## GeBi2Te4 (No. 166), in the unit cell of SnBi2Te4
rVV10 results
remark: without LO-TO splitting
maximum zone-center phonon frequency (no LO-TO splitting): 133 1/cm
experiment: unstrained GeBi2Te4 (R-3m): highest zone-centre phonon = 159.8 cm⁻¹ (single crystal, 4 K, Raman scattering)

## Y2PtAu (No. 123)
r2SCAN results
ab-plane electron-phonon resistivity at 300 K: 22.14 μΩ-cm
c-axis resistivity due to electron-phonon scattering at 300 K: 23.00 μΩ-cm
electron-phonon interaction constant lambda: 0.687
electronic mean free path ℓ at 300 K: 4.390 nm